{"compound": "TiO", "space_group": "P-62m", "method": "DFT-r2SCAN", "bulk modulus [GPa]": 234}
{"compound": "chalcopyrite AgGaTe2", "method": "DD-RSH-CAM with spin-orbit coupling", "theoretical band gap [eV]": 1.25, "measured": "band gap = 1.32 eV (chalcopyrite, 300 K)"}
{"compound": "Fe3Al2", "space_group": "I4, no. 79", "method": "DFT-PBEsol", "density [g/cm³]": 6.18, "states at Fermi level [per eV per atom]": 0.87}
{"compound": "kagome-staircase Mn3V2O8", "method": "r2SCAN+U", "remark": "the magnetic order is undecided", "largest atomic moment [μB]": 4.16, "magnetisation [T]": 0.38, "lead of parallel spins over the best other order [meV per magnetic atom]": -18, "measured": "ordered moment = 4 μB (for Mn, 3.04 K, neutron powder diffraction)"}
{"compound": "Ti3OsIr", "space_group": "I4mm, no. 107", "method": "DFT-r2SCAN", "density [g/cm³]": 11.66, "energy above competing phases [meV/atom]": 20, "cohesive energy [eV/atom]": 6.63, "states at Fermi level [per eV per atom]": 0.33}
{"compound": "Nb5N4", "space_group": "P1", "method": "DFT-r2SCAN", "volume [Å³/atom]": 11.7}
{"compound": "Ge2ReO6", "space_group": "P-31m", "method": "DFT-r2SCAN", "density [g/cm³]": 8.00, "cohesive energy [eV/atom]": 5.24}
{"compound": "BaYZrPdAu", "space_group": "P4/nmm", "method": "DFT-r2SCAN", "density [g/cm³]": 7.97, "energy above competing phases [meV/atom]": 95, "cohesive energy [eV/atom]": 4.47, "states at Fermi level [per eV per atom]": 0.58}